{"compound": "In3Ga2Te3Se2", "space_group": "C2/m", "system": "Br substituting for Se, 25% Br", "method": "PW91", "density of states within about 0.4 eV of the Fermi energy [states/eV per atom]": 0.436}
{"compound": "tantalum molybdenum nitride Ta3Mo3N4", "space_group": "#99", "system": "(110) surface plane, 4.3 Å thick film", "method": "r²SCAN", "electron work function [eV]": 3.38}
{"compound": "Fe3MnPtNi intermetallic", "space_group": "#99", "system": "(110) surface plane, 3.6 Å thick film", "method": "r²SCAN", "electron work function [eV]": 4.61}
{"compound": "thorium osmium silicide ThOs2Si2", "space_group": "#139", "system": "point defect Co(Os), 1-in-10 replacement", "method": "rVV10", "density of states within about 0.4 eV of the Fermi energy [states/eV per atom]": 0.474}
{"compound": "(100)-oriented epsilon-Au3In surface", "system": "7.1 Å thick film", "method": "PBE", "density of states within about 0.2 eV of the Fermi energy [states/eV per atom]": 0.429}
{"compound": "tantalum molybdenum nitride TaMo3N4", "space_group": "#164", "method": "PBE", "density of states within about 0.4 eV of the Fermi energy [states/eV per atom]": 0.391}
{"compound": "gold aluminum telluride AuAlTe2", "space_group": "#156", "system": "(11-20) surface plane, 8.8 Å thick film", "method": "PBEsol", "IP [eV]": 5.24}
{"compound": "Ge3N8Si2Sn", "space_group": "#6", "system": "point defect C(N) (site 1 of 8), 6.25% C-doped", "method": "SCAN", "total spin moment per cell [μB]": 1, "maximum atom-resolved spin moment [μB]": 0.404}
{"compound": "titanium iridium silicide Ti3IrSi4", "space_group": "#6", "system": "point defect Ga(Si) (site 1 of 4), 12.5% Ga-doped", "method": "PBE", "remark": "doubtful: the average over energy may be far from the value at the Fermi level itself, and can even change the other way", "density of states within about 0.4 eV of the Fermi energy [states/eV per atom]": 0.543}
{"compound": "ordered Pt2Si0.75Ge0.25", "space_group": "#139", "method": "PBEsol", "formation energy [eV atom⁻¹]": -0.66}
{"compound": "CGe3Si2", "space_group": "#156", "method": "GFN1-xTB (tight binding)", "density of states within about 0.4 eV of the Fermi energy [states/eV per atom]": 0.113}
{"compound": "SSeSn2Te2", "space_group": "#156", "system": "point defect Cl(Te) (site 1 of 2), 1-in-8 replacement", "method": "PBE+D3(BJ)", "energy of substitution [eV]": -1.31}
{"compound": "MgRuSn4", "space_group": "I4/mcm", "system": "Fe substituting for Ru, 1 in 4", "method": "PBEsol", "remark": "doubtful: the average over energy may be far from the value at the Fermi level itself, and can even change the other way", "density of states within about 0.4 eV of the Fermi energy [states/eV per atom]": 0.240}
{"compound": "scandium gallium aluminum nitride ScGa2Al3N6", "space_group": "#12", "system": "(010) surface plane, 4.5 Å thick film", "method": "RPBE", "remark": "doubtful: it includes the strain energy of another functional's geometry", "γ_surf [J/m2]": 2.70}
{"compound": "(001)-oriented m-zirconium oxide surface", "system": "5.3 Å thick film", "method": "PBE", "IP [eV]": 7.04}
{"compound": "potassium cadmium oxide K2Cd2O3", "space_group": "#14", "method": "PBE+D3(BJ)", "atomic volume [A^3/atom]": 18.5, "expt.": "volume = 18.24 Å³/atom (diffraction)"}
{"compound": "ordered In0.75Ga0.25Se", "space_group": "#8", "system": "two-dimensional (2D) nanosheet, 2-layer", "method": "HSE06@PBE", "remark": "doubtful", "IP [eV]": 5.86}
{"compound": "MgS (magnesium monosulfide)", "space_group": "#186", "system": "point defect Ag(Mg) (site 1 of 2), 1-in-16 replacement", "method": "PBEsol", "energy of substitution [eV]": 3.77}
{"compound": "Mo2S3Se", "space_group": "Pmn21", "system": "neutral S vacancy (site 3 of 3), 24-atom cell, from the pure elements", "method": "LDA", "formation energy [eV]": 3.82}
{"compound": "Br2ClIIn2Tl2", "space_group": "#99", "method": "MACE-MPA-0 (machine-learned potential)", "atomic volume [A^3/atom]": 36.1}
{"compound": "LiCdPtSn", "space_group": "F-43m", "method": "r²SCAN+rVV10", "calculated energy band gap [eV]": 0.00}
{"compound": "γ-CuTi", "space_group": "#129", "system": "neutral point defect Vac(Cu), 32-atom simulation cell, Ti-rich chemical potentials", "method": "PBE", "formation energy [eV]": 1.00}
{"compound": "cubic Laves phase Mo2Zr", "system": "point defect Ti(Zr), 1-in-8 replacement", "method": "PBE", "energy of substitution [eV]": 0.47}
{"compound": "GeMgO4Zn", "space_group": "#74", "method": "RPBE", "me* [m₀]": 0.31}